optB88-vdW gives Ni₃Cu₃Sn₂ (Pm, no. 6) (ε_biax = +3% in the (001) plane) a DOS near EF (about ±0.2 eV) of 0.541 states/eV per atom.

DFT-PBE gives SrPd₂As₂ (P4/nmm, no. 129) a DOS near EF (about ±0.2 eV) of 0.485 states/eV per atom.

BLYP predicts that La₂AuZn (P4/mmm, no. 123) has a DOS near EF (about ±0.2 eV) of 0.966 states/eV per atom and a Fermi velocity averaged over the Fermi surface of 3.282 10⁵ m/s.

DFT-PBE gives PdNiGe₂ (Pmn2₁, no. 31) (uniaxial strain ε = +2% along [001]) a DOS near EF (about ±0.2 eV) of 0.324 states/eV per atom.

SCAN gives BaSrHfNbO₆ (F4̄3m, no. 216) a DOS near EF (about ±0.2 eV) of 0.221 states/eV per atom.

MS2 gives VMoSe₅ (I4mm, no. 107) a DOS near EF (about ±0.2 eV) of 0.664 states/eV per atom.

DFT-r2SCAN gives SrAl2PbO6 (P4/mmm) (at 3 GPa) a DOS near EF (about ±0.2 eV) of 0.470 states/eV per atom.

SCAN gives TiNbGa₂ (Pmmm, no. 47) (ε_biax = -0.75% in the (001) plane) a DOS near EF (about ±0.2 eV) of 0.431 states/eV per atom, a Fermi velocity averaged over the Fermi surface of 5.264 10⁵ m/s, an E(ε) − E(0) of 1.384 meV/atom and a mean in-plane stress (negative in compression) of -2.149 GPa.

LDA+SOC gives Ga₄PSb₃ (P4̄3m, no. 215) (remark: doubtful) a DOS near EF (about ±0.2 eV) of 0.028 states/eV per atom.

DFT-PBEsol gives NbVO4 (Cmmm) (+1.5% uniaxial strain along [001]) a DOS near EF (about ±0.2 eV) of 0.622 states/eV per atom, a spin polarisation of the electronic states near the Fermi level of 85.03 %, a maximum local spin moment of 1.535 μB, an E(ε) − E(0) of 2.033 meV/atom and a uniaxial stress (tension positive) of 3.626 GPa.

DFT (LDA) gives Bi (P4/nmm) (at 4.5 GPa) a DOS near EF (about ±0.2 eV) of 0.504 states/eV per atom and a Fermi velocity averaged over the Fermi surface of 14.38 10⁵ m/s.

DFT-PBEsol gives PbRuP₂ (R3m, no. 160) (external pressure of 2 GPa) a DOS near EF (about ±0.2 eV) of 0.642 states/eV per atom and a Fermi velocity averaged over the Fermi surface of 4.645 10⁵ m/s.

DFT-PBEsol gives ZrSi₃C₄ (R3m, no. 160) a DOS near EF (about ±0.2 eV) of 0.244 states/eV per atom.

PW91 predicts that YNi₂Si₂ (I4/mmm, no. 139) (external pressure of 8 GPa) has a DOS near EF (about ±0.2 eV) of 0.609 states/eV per atom.

PW91 gives In₂GaAs₂Sb (I4mm, no. 107) (remark: doubtful) a DOS near EF (about ±0.2 eV) of 0.577 states/eV per atom.

DFT-PBE predicts that PdTeSe (C2/m, no. 12) (uniaxial strain ε = -1.5% along [010]) has a DOS near EF (about ±0.2 eV) of 0.462 states/eV per atom, an E(ε) − E(0) of 1.189 meV/atom and a uniaxial stress (tension positive) of -1.093 GPa.

RPBE gives Cd3PBi (Cmme) (remark: doubtful) a DOS near EF (about ±0.2 eV) of 0.372 states/eV per atom.

TPSS predicts that AuInSSe (R3m, no. 160) has a DOS near EF (about ±0.2 eV) of 0.474 states/eV per atom and a Fermi velocity averaged over the Fermi surface of 5.108 10⁵ m/s.

DFT-r2SCAN gives K₂ZrMoS₆ (P4/mmm, no. 123) (external pressure of 6 GPa) (remark: doubtful) a DOS near EF (about ±0.2 eV) of 0.379 states/eV per atom.

revPBE predicts that Co₃Cu₄Pt (P3m1, no. 156) has a DOS near EF (about ±0.2 eV) of 0.603 states/eV per atom, a spin polarisation of the electronic states near the Fermi level of -46.32 % and a maximum local spin moment of 1.641 μB.

LAK gives LaFeAl₂O₆ (P4/mmm, no. 123) (remark: not the ground state) a DOS near EF (about ±0.2 eV) of 0.074 states/eV per atom, a spin polarisation of the electronic states near the Fermi level of -99.85 % and a maximum local spin moment of 3.989 μB.

DFT-r2SCAN gives Ba3Al2Pb2 (Immm) (on the lattice of Ba3Al2Sn2) a DOS near EF (about ±0.2 eV) of 0.323 states/eV per atom.

revTPSS gives ZrNbO₄ (P4̄m2, no. 115) (ε_biax = +0.75% in the (001) plane) (remark: doubtful: the average over energy may be far from the value at the Fermi level itself, and can even change the other way) a DOS near EF (about ±0.2 eV) of 0.633 states/eV per atom.

DFT-PBE gives AuGaSTe (R3m, no. 160) a DOS near EF (about ±0.2 eV) of 0.135 states/eV per atom.

DFT-PBEsol gives MnFe₃Pt₂Pd₂ (Pmmm, no. 47) a DOS near EF (about ±0.2 eV) of 1.132 states/eV per atom, a spin polarisation of the electronic states near the Fermi level of -39.25 % and a maximum local spin moment of 3.122 μB.

DFT (LDA) predicts that Al₃N₂P (P3m1, no. 156) has a DOS near EF (about ±0.2 eV) of 0.132 states/eV per atom.

RPBE predicts that tantalum trialuminide (I4/mmm, no. 139) (with the lattice vectors of VAl₃) has a DOS near EF (about ±0.2 eV) of 0.146 states/eV per atom.

DFT-PBE gives B2 AuZn (Pm3̄m, no. 221) (external pressure of 15 GPa) a DOS near EF (about ±0.2 eV) of 0.231 states/eV per atom, a Fermi velocity averaged over the Fermi surface of 14.69 10⁵ m/s, a polarization-averaged intraband plasma energy of 9.644 eV and a ρ0λ averaged over transport directions of 8.009 10⁻¹⁶ Ω m².

DFT-PBEsol gives Mn3Ge (Pm-3m) a DOS near EF (about ±0.2 eV) of 1.109 states/eV per atom, a Fermi velocity averaged over the Fermi surface of 1.847 10⁵ m/s, a spin polarisation of the electronic states near the Fermi level of 64.19 % and a maximum local spin moment of 1.639 μB. As measured, it has an ordered moment of 0.87 μB (powder, for Mn, saturation magnetisation per Mn).

AM05 predicts that Ag₃Co₃Sn₂ (P4mm, no. 99) has a DOS near EF (about ±0.2 eV) of 1.176 states/eV per atom, a spin polarisation of the electronic states near the Fermi level of -63.35 % and a maximum local spin moment of 1.562 μB.

DFT (LDA) gives PbSiCSn (Pmn2₁, no. 31) a DOS near EF (about ±0.2 eV) of 0.370 states/eV per atom.

r2SCAN+rVV10 gives TiMoCo (Ima2, no. 46) (ε_biax = +1.2% in the (100) plane) a DOS near EF (about ±0.2 eV) of 1.008 states/eV per atom, an E(ε) − E(0) of 4.664 meV/atom and a mean in-plane stress (negative in compression) of 4.456 GPa.